{"formula": "Ga5Al3TeSe7", "sg": "P3m1", "case": "at 1.5 GPa", "xc": "HSE06+D3", "lattice constant a [Å]": 3.759, "lattice parameter c [Å]": 31.92, "ρ_calc [g/cm³]": 4.719, "mean NN distance [Å]": 2.453, "minimum first-shell coordination distance d_min of Se [Å]": 2.439, "distance from selenium to the furthest atom in its first coordination sphere [Å]": 2.453}
{"formula": "Zr6O2N", "sg": "No. 162", "case": "on the lattice of Zr6C2N", "xc": "OFR2", "density of electronic states g(E) within roughly 0.2 eV on either side of the Fermi level [states/eV per atom]": 0.509}
{"formula": "CsSrCO3F", "sg": "P-6m2", "xc": "GGA-PBEsol", "electron band mass [m_e]": 0.51}
{"formula": "Cu3V", "sg": "No. 221", "xc": "PET-OMat-S (machine-learned potential)", "lowest optical-branch frequency at the BZ center (negative for an imaginary mode) [cm⁻¹]": 111.8}
{"formula": "PbSrK2Ge2O7", "sg": "No. 143", "xc": "HSE06+BSE", "binding energy E_bind of the lowest momentum-direct exciton [eV]": 1.034, "energy of the first bright exciton [eV]": 3.950, "energy at which optical absorption first reaches 10 per micrometre [eV]": 3.827, "reflectance at 589 nm [%]": 10.54, "refractive index at 589 nm": 1.962}
{"formula": "Zr3HfSe12", "sg": "No. 8", "case": "+1.5% uniaxial strain along [010]", "xc": "HSE06+D3", "lattice constant a [Å]": 10.76, "unit-cell parameter b [Å]": 7.588, "lattice parameter c [Å]": 10.40, "ρ_calc [g/cm³]": 5.979, "mean NN distance [Å]": 2.527, "minimum first-shell coordination distance d_min of Se [Å]": 2.330}
{"formula": "Cu9Ni", "sg": "No. 8", "case": "-3% uniaxial strain along [001]", "xc": "MACE-MPA-0 (machine-learned potential)", "average volume per atom [Å³/atom]": 11.8}
{"formula": "BiKCl6", "sg": "No. 166", "xc": "HSE", "theoretical electronic band gap [eV]": 1.80}
{"formula": "C8H6Br4", "sg": "P-1", "case": "at 4 GPa", "xc": "HSE06+D3", "theoretical minimum direct band gap [eV]": 4.094}
{"formula": "Fe2Y4Cd3", "sg": "No. 10", "case": "on the lattice of Mg3Y4Fe2", "xc": "GGA-PBEsol", "longitudinal acoustic velocity (polycrystalline average) [km/s]": 3.532, "S-wave velocity of the polycrystalline material [km/s]": 1.922, "Debye temperature (elastic) [K]": 223.2}
{"formula": "LiRbGeF6", "sg": "No. 149", "xc": "SevenNet-l3i5 (machine-learned potential)", "bulk modulus B_0 [GPa]": 29}
{"formula": "CrBaO4", "sg": "No. 88", "xc": "HSE", "average volume per atom [Å³/atom]": 15.7, "lab value": "CrBaO4 (Pnma): volume 15.38 Å³/atom (diffraction)"}
{"formula": "ZnMn2SnO6", "sg": "R3", "case": "spins ferromagnetic", "xc": "GGA-PBEsol", "elastic constant C44 [GPa]": 38.43, "largest local magnetic moment (spin contribution) [μB]": 3.723, "isotropic Poisson ratio (VRH)": 0.375, "longitudinal acoustic velocity (polycrystalline average) [km/s]": 6.298, "S-wave velocity of the polycrystalline material [km/s]": 2.819, "Debye temperature (elastic) [K]": 430.8}
{"formula": "HgCdSSe", "sg": "No. 156", "xc": "PET-OMat-S (machine-learned potential)", "elastic constant C44 [GPa]": 13.14, "isotropic Poisson ratio (VRH)": 0.356, "longitudinal acoustic velocity (polycrystalline average) [km/s]": 3.285, "S-wave velocity of the polycrystalline material [km/s]": 1.554, "Debye temperature (elastic) [K]": 170.6}
{"formula": "HgMgNa2F6", "sg": "No. 146", "case": "R3 order with 46% unlike pairs", "xc": "HSE", "ΔE relative to the R3 ordered structure (100% unlike pairs) [meV per atom]": 12.39}
{"formula": "SnIrZr", "sg": "No. 189", "xc": "MN15-L", "density of electronic states g(E) within roughly 0.2 eV on either side of the Fermi level [states/eV per atom]": 0.191}
{"formula": "Mo2NbSe4Te2", "sg": "No. 187", "case": "+0.8% uniaxial strain along [11-20]", "xc": "r²SCAN+D3(BJ)", "density of electronic states g(E) within roughly 0.2 eV on either side of the Fermi level [states/eV per atom]": 0.260, "spin polarization P close to the Fermi level [%]": 0.08, "largest local magnetic moment (spin contribution) [μB]": 0.377, "strain-induced change in total energy [meV per atom]": 0.439, "σ_uniaxial (tensile > 0) [GPa]": 0.713}
{"formula": "MoW3Nb", "sg": "No. 42", "case": "+2% uniaxial strain along [010]", "xc": "r²SCAN", "remark": "doubtful", "strain-induced change in total energy [meV per atom]": 5.800}
{"formula": "Cd3SSe2", "sg": "No. 156", "xc": "evGW0@r²SCAN", "theoretical electronic band gap [eV]": 1.57}
{"formula": "Ru4Co8Nb3Hf", "sg": "No. 221", "xc": "HSE", "net magnetization [μB/atom]": 1.19}
{"formula": "BiZr5", "sg": "No. 65", "xc": "r²SCAN+D3(BJ)", "remark": "doubtful: it includes the strain energy of another functional's geometry", "heat of formation [eV per atom]": -0.19}
{"formula": "MnFe2Co4Pt2", "sg": "P3m1", "case": "-2% biaxial strain in the (0001) plane", "xc": "MACE-MPA-0 (machine-learned potential)", "strain-induced change in total energy [meV per atom]": 11.66, "half-trace of the in-plane stress tensor (compression negative) [GPa]": -7.733}
{"formula": "NiPd2RuSi4", "sg": "No. 6", "case": "+0.5% uniaxial strain along [010]", "xc": "r²SCAN", "lattice constant a [Å]": 5.560, "unit-cell parameter b [Å]": 3.164, "lattice parameter c [Å]": 6.237, "ρ_calc [g/cm³]": 7.338, "mean NN distance [Å]": 2.380, "minimum first-shell coordination distance d_min of Ru [Å]": 2.425}
{"formula": "Pt6MoNb", "sg": "No. 123", "case": "-0.5% biaxial strain in the (001) plane", "xc": "PBEsol+DMFT", "long-time d-shell moment in the paramagnet (maximum over sites) [μB]": 1.221, "largest instantaneous d-shell magnetic moment [μB]": 2.144, "quasi-particle mass in units of the bare band mass": 1.512}
{"formula": "Ag5Al6", "sg": "Immm", "xc": "AM05", "density of electronic states g(E) within roughly 0.4 eV on either side of the Fermi level [states/eV per atom]": 0.338}
{"formula": "Hf3Sn3C4Ge2", "sg": "No. 25", "xc": "GGA-PBEsol", "average volume per atom [Å³/atom]": 19.2}
{"formula": "GaZnNO", "sg": "No. 29", "case": "+3% uniaxial strain along [100], other dimensions held", "xc": "HSE", "theoretical minimum direct band gap [eV]": 2.482}
{"formula": "Zn4SeTe2S", "sg": "No. 8", "case": "+1.6% uniaxial strain along [001]", "xc": "GGA-PBEsol", "average volume per atom [Å³/atom]": 24.4}
{"formula": "PdAuSn6", "sg": "R-3", "xc": "SOGGA", "remark": "doubtful: it includes the strain energy of another functional's geometry", "heat of formation [eV per atom]": -0.21}
{"formula": "NiPd2Mn2Co3", "sg": "No. 115", "xc": "r²SCAN", "net magnetization [μB/atom]": 1.85}
{"formula": "SnFeAgSe4", "sg": "No. 74", "case": "+2% biaxial strain in the (001) plane", "xc": "PBEsol+DMFT", "long-time d-shell moment in the paramagnet (maximum over sites) [μB]": 1.043, "largest instantaneous d-shell magnetic moment [μB]": 1.812, "quasi-particle mass in units of the bare band mass": 2.039}
{"formula": "GaAl5SbAs5", "sg": "Pmm2", "xc": "LDA", "direction-averaged hole mass m_h (harmonic mean) [m_e]": 0.217}